DFT results

rev-vdW-DF2 run on rhombohedral SnHfO3 (R-3), -3% biaxial strain parallel to (0001) finished: volume = 16.8 Å³/atom
PET-MAD-S 1.6 (machine-learned potential) run on half-Heusler TiPtGe (remark: without LO-TO splitting) finished: top optical phonon = 249 cm-1
Tersoff (force field) run on orthorhombic GeSi3 (Cmcm), uniaxially strained by +3% along [001] finished: volume = 21.0 Å³/atom
GFN1-xTB (tight binding) run on indium(III) phosphide (InP), uniaxially strained by -3% along [110], zero transverse strain finished: energy relative to the unstrained cell = 8.262 meV/atom, uniaxial stress, positive in tension = -3.383 GPa
PBEsol run on hexagonal ScVInC (P-6m2) finished: volume = 15.0 Å³/atom
PBEsol run on trigonal lanthanum scandate (LaScO3) (P3m1), P = 8 GPa (remark: doubtful) finished: hole mass (harmonic mean over directions) = 2.212 m_e
r2SCAN run on monoclinic silver aluminium telluride (AgAlTe2) (Pm) (remark: doubtful: it includes the strain energy of another functional's geometry) finished: energy of formation = -0.03 eV/atom
MACE-MPA-0 (machine-learned potential) run on orthorhombic GeTeSe4 (Cmmm) finished: lowest optical phonon at the zone centre (negative if imaginary) = -74.92 cm⁻¹
r2SCAN run on hexagonal Ca5ZnO6 (P-6m2), (0001)-plane biaxial strain: +3%, cell clamped out of plane finished: mean distance to the nearest neighbour = 2.248 Å, shortest distance from Zn to its first shell of neighbours = 2.121 Å, longest distance from Zn to its first shell of neighbours = 2.348 Å
PBEsol run on HgZn3S4 (P3m1) finished: density = 5.270 g/cm³, mean distance to the nearest neighbour = 2.344 Å, lattice constant a = 3.859 Å, lattice constant c = 12.83 Å, mean distance from the Hg site to its 4 nearest neighbours = 2.503 Å
LDA run on TiSSe, sheet, on the lattice of HfSSe finished: lowest optical phonon at the zone centre (negative if imaginary) = 63.82 cm⁻¹
optB88-vdW run on PbSn4Te5 (I4/mmm) finished: theoretical smallest direct gap = 0.383 eV
PBE run on CrMn3O8 (C2/m) finished: shortest distance from Cr to its first shell of neighbours = 1.901 Å, longest distance from Cr to its first shell of neighbours = 1.903 Å
LDA run on orthorhombic CaMgAsI (Pmm2) finished: volume = 34.3 Å³/atom
PET-MAD-S 1.6 (machine-learned potential) run on spinel CdIn2O4 (Fd-3m), +0.75% biaxial strain in the (001) plane finished: volume = 13.9 Å³/atom; vs experiment: unstrained CdIn2O4 (Fd-3m): volume = 13.75 Å³/atom (diffraction)
PBE run on α-alane (aluminium hydride), -0.8% biaxial strain parallel to (0001) (remark: doubtful) finished: hole mass (harmonic mean over directions) = 2.849 m_e
r2SCAN run on orthorhombic PdAuSn8 (C222), +1.5% biaxial strain parallel to (100) (remark: doubtful) finished: density of states within about 0.2 eV of the Fermi level = 0.395 states/eV per atom, energy relative to the unstrained cell = 2.732 meV/atom
PBE run on trigonal Au7In3Sn2Bi3 (P3m1), -0.5% biaxial strain parallel to (0001) finished: theoretical band gap = 0.00 eV
CHGNet 0.3.0 (machine-learned potential) run on cubic Ag5Zn8 (I-43m), uniaxially strained by +1.5% along [111] finished: energy relative to the unstrained cell = 0.421 meV/atom, uniaxial stress, positive in tension = 0.550 GPa
PBE run on cubic K2NbSbO6 (Fm-3m) finished: volume = 13.0 Å³/atom
rVV10 run on Sc3RuIr2P3 (Amm2), -1% biaxial strain in the (010) plane finished: theoretical band gap = 0.00 eV
GFN1-xTB (tight binding) run on SnSi4C5 (R3m), +2.25% shear strain between [1-100] and [0001] finished: hole mass (harmonic mean over directions) = 1.156 m_e, energy relative to the unstrained cell = 1.712 meV/atom, shear stress = 2.095 GPa
r2SCAN run on M'-YTaO4 (P2/c) finished: lowest optical phonon at the zone centre (negative if imaginary) = 119.6 cm⁻¹
MEAM (force field) run on cubic iron monoaluminide (FeAl) (Pm-3m), -2% biaxial strain parallel to (001) finished: energy relative to the unstrained cell = 2.779 meV/atom, mean in-plane stress, positive in tension = -1.630 GPa